InGaTa2O8 (Cm) by N12 => calculated minimum direct band gap 4.417 eV
Nb4GaS8 (F-43m) by DFT-r2SCAN => lattice parameter along the a axis 10.03 angstrom, theoretical density 4.595 g/cm3, average distance from each atom to its closest neighbor 2.366 angstrom [experimental value: a = 10.02 Å (X-ray diffraction)]
Ti2HfMoC4 (C2/m), using the Ti2VMoC4 cell parameters by rMS-RPBEl => electronic density of states near the Fermi level (within about 0.2 eV) 0.295 states/eV per atom
TiOsFeAl (F-43m) by AM05+SOC => magnetic moment per atom 0.19 μB per atom
VSn2S4Se2 (C2/m), using the TaSn2S4Se2 cell parameters by rVV10 => magnetic moment per atom 0.10 μB per atom
MnCoAl (I4mm) by DFT-PBEsol => magnetic moment per atom 0.98 μB per atom
MgCu2TiTe4 (I-42m) by DFT-PBEsol => bulk elastic modulus 53 GPa
Sc4InSnC2 (P-6m2) by DFT-HSE06 => formation energy -0.77 eV per atom
C6H5BrN2 (P-1), at a pressure of 4 GPa by DFT (LDA) => calculated Eg 1.68 eV
Sc3As2Se (P6_3/mmc) by DFT-r2SCAN => theoretical density 4.866 g/cm3, average distance from each atom to its closest neighbor 2.706 angstrom, lattice parameter along the a axis 3.869 angstrom, lattice parameter c 19.14 angstrom, mean bond length between the Se site and its 6 nearest neighbours 2.840 angstrom
Ge3SeTe2 (P3m1) by DFT-PBEsol => formation energy -0.14 eV per atom
K3BBi2 (C2/c) by DFT-HSE06 => theoretical density 3.833 g/cm3, average distance from each atom to its closest neighbor 2.713 angstrom, lattice parameter along the a axis 10.58 angstrom, b-axis length 9.832 angstrom, lattice parameter c 9.776 angstrom, interaxial angle β in the conventional cell 111.5 °